CdGe$_{4}$Si$_{3}$O$_{12}$ (P6$_{3}$) was studied in HSE06, where its magnetic moment per atom equals 0.00 Bohr magnetons per atom.

Within r2SCAN, RbBaTiTaO$_{6}$ (R3m) is found to have a shear modulus G of 38 GPa and a Young's modulus of elasticity of 103 GPa.

SrPbLa2Ga2O8 (P21) was studied in r2SCAN, where its shear modulus G equals 43 GPa and its Young's modulus of elasticity equals 112 GPa.

hexagonal Gd$_{2}$O$_{3}$ (P$\bar{3}$m1) was studied in r2SCAN, where its min. optical phonon freq. (Γ point) equals 104 cm^-1.

BaGe$_{2}$Te$_{3}$Se$_{2}$ (Fd$\bar{3}$m) was studied in r²SCAN+rVV10, where its magnetic moment per atom equals 0.00 Bohr magnetons per atom.

Within r2SCAN, CsVSe$_{2}$ (C2/c) is found to have a ΔE$_{f}$ of -1.18 eV/atom.

Within HSE06, AlSbO$_{4}$ (Cmm2) is found to have a magnetic moment per atom of 0.00 Bohr magnetons per atom.

Within r2SCAN, LiIr3O8 (Cmmm) is found to have a magnetic moment per atom of 0.00 Bohr magnetons per atom.

Within r2SCAN, NiPtS$_{2}$ (Pmmm) is found to have an atomic volume of 17.1 Å³ per atom.

the Nd$_{2}$BiO$_{2}$(105) surface (I4/mmm) was studied in PBEsol, where its surface formation energy equals 0.95 J/m2.

Within r2SCAN, Ti$_{6}$GaSbH$_{2}$ (P4/mmm) is found to have a magnetic moment per atom of 0.00 Bohr magnetons per atom.

BiMnO$_{3}$ (R3) was studied in r²SCAN+U, where its ΔE$_{f}$ equals -1.68 eV/atom.

Within r2SCAN, GeSi$_{3}$C$_{4}$ (Pmn2$_{1}$) is found to have a crystal density of 3.97 g/cm^3, an energy relative to competing phases of 97 meV atom⁻¹ and a cohesive energy per atom of 6.17 eV/atom.

GeSi (P2$_{1}$) was studied in self-consistent phonons (a learned potential corrected by r²SCAN, on DFT's structure as the potential relaxed it when warm), where its minimum T with no imaginary phonon modes (SCPH + r²SCAN-corrected MLIP) equals 0.0 K, its anharmonicity measure σ^A at room temperature without zero-point motion (SCPH, r2SCAN-corrected potential) equals 0.14, its static ω of the softest cell-doubling phonon (T = 300 K, SCPH, r²SCAN-corrected ML potential) equals 51 cm^-1, its static-limit frequency of the softest q = 0 optical phonon at room temperature from SCPH with a machine-learned force field corrected to r²SCAN equals 83 cm^-1, its SCPH static frequency of the lowest Γ-point optical mode (if polar) at room temperature with an r2SCAN-corrected MLIP equals 83 cm^-1 and its static ω$_{min}$ in the supercell (SCPH, r2SCAN-corrected ML potential, T = 300 K) equals 51 cm^-1.

Within r2SCAN, the (01-15) surface of LaAgTi2O6 (R3) is found to have a surface formation energy of 1.06 J/m2.

Within r²SCAN+rVV10, TiNbTe (P4/nmm) is found to have an atomic volume of 21.4 Å³ per atom.

SrCo$_{2}$Ga$_{3}$Al$_{6}$ (P6/mmm) was studied in r2SCAN, where its 300 K resistivity of 8-nm-wide square nanowires calculated with the r²SCAN functional equals 26.7 uOhm cm.

Mo$_{2}$Ge$_{3}$ (P$\bar{4}$c2) was studied in r2SCAN (remark: the magnetic order is undecided), where its largest site-resolved magnetic moment equals 0.41 μ_B, its μ_0M_s equals 0.00 T, its absolute value of the spin polarization at E$_{F}$ equals 0.00 % and its lowest energy among non-FM spin configurations, referenced to FM equals -0.3 meV per magnetic atom.

Within r2SCAN, Rh$_{2}$InP (Pmmn) is found to have a shear modulus G of 67 GPa and a Young's modulus of elasticity of 177 GPa.

WC-type HfS (P$\bar{6}$m2) was studied in Boltzmann transport at a constant relaxation time (r²SCAN's bands fitted to HSE06's, with spin-orbit coupling), where its p-type Seebeck coefficient S (CRTA, p = 10²⁰ cm⁻³, T = 300 K) equals 51 μV K⁻¹, its n-type power factor anisotropy at room temperature (best-axis peak over worst-axis value at the same doping) equals 1.3, its N$_{v}$*K* for electrons (n = 10²⁰ cm⁻³, T = 300 K) equals 4.9 and its complexity factor N$_{v}$*K* at a hole doping level of 10²⁰ cm⁻³ and T = 300 K equals 3.2.

MnPtO$_{4}$ (P2/m) was studied in r2SCAN, where its ΔE$_{f}$ equals -1.30 eV/atom.

Ba$_{3}$LaLu$_{2}$ScO$_{9}$ (R3) was studied in HSE06, where its phonon MFP at 50% of cumulative κ$_{L}$ at room temperature from the HSE06 Boltzmann transport equation equals 35.2 nm, its Tr(κ$_{L}$)/3 of the isotope-pure crystal at room temperature from the phonon Boltzmann equation with HSE06 equals 1.85 W/mK and its four-phonon scattering fraction for heat-carrying phonons at room temperature (BTE, HSE06) equals 17.0 %.

Within r²SCAN+U, KFeO$_{2}$ (Pna2$_{1}$) is found to have an atomic volume of 16.1 Å³ per atom. In experiments on KFeO2 (Pbca), the volume is 15.55 Å³/atom (diffraction).

the Sb$_{5}$Se$_{8}$(100) surface (F$\bar{4}$3m) was studied in r²SCAN+rVV10, where its surface formation energy equals 0.21 J/m2.